## LaCu2Sn2 (P4/nmm), (100) surface, 4.5 Å film
DFT (LDA) results
theoretical band-gap energy: 0.00 eV

## monoclinic YTaS$_{6}$ (Pm, no. 6)
r²SCAN+D3(BJ) results
theoretical band-gap energy: 0.00 eV

## tetragonal Pb$_{2}$SeS (P4/mmm, no. 123)
DFT (PBEsol) results
remark: doubtful: the gap is so narrow that the bands may be crossed or inverted
theoretical band-gap energy: 0.07 eV
measured: PbS0.5Se0.5 (alloy, Fm-3m): band gap 0.33 eV (300 K)

## monoclinic Bi$_{2}$Sb$_{2}$Se$_{3}$Te$_{3}$ (Cm, no. 8), freestanding sheet, layer count 2
vdW-DF-C09 results
theoretical band-gap energy: 0.48 eV

## beta-GaS, freestanding sheet, 1-layer slab
LDA (VWN) results
theoretical band-gap energy: 2.37 eV
measured: GaS (beta-GaS, hexagonal layered, P63/mmc): band gap 2.44 eV (few layers, 10.3 nm, spectroscopic imaging ellipsometry)

## trigonal GaBP$_{2}$ (P3m1, no. 156), (11-20) slab, 3.5 Å thin film
HSE06@PBE results
theoretical band-gap energy: 1.98 eV

## BaSn (Cmcm), (001) surface, 14.2 Å film
AM05 results
theoretical band-gap energy: 0.00 eV

## rhombohedral In$_{5}$NAs$_{4}$ (R3m, no. 160), (11-20) slab, 6.3 Å thin film
DFT (LDA) results
theoretical band-gap energy: 0.42 eV